Simulation summary

* cubic NbCo2 [Fd-3m, No. 227]: revPBE electronic density of states near the Fermi level (within about 0.2 eV) 1.559 states/eV per atom
* HgS [P63mc]: Stillinger-Weber (force field) average volume per atom 25.1 A^3/atom; vs experiment: HgS (F-43m): volume 25.05 Å³/atom (diffraction)
* tetragonal Zr4CAs4 [I4/mmm, No. 139], +1.5% biaxial strain in the (001) plane: DFT-PBEsol strain energy per atom 4.524 meV atom⁻¹, average in-plane stress (tensile positive) 1.919 GPa
* hexagonal Li3As [P6/mmm, No. 191]: DFT-PBE computed bandgap 0.94 eV